Calculated properties

## RbCuZrSe3 (space group Cmcm), on the r2SCAN+rVV10 structure
LC-ωPBE results
calculated band gap: 5.33 eV
measured: band gap = 0.95 eV (diffuse reflectance)

## Ir2 S3 (space group No. 60)
r²SCAN results
calculated band gap: 1.09 eV

## SrCu2O2 (space group I41/amd)
revPBE results
calculated band gap: 1.75 eV
measured: band gap = 3.3 eV

## monoclinic KClO3
HSE06 results
calculated band gap: 7.40 eV
measured: band gap = 8.0 eV (reflection and photoemission yield spectra)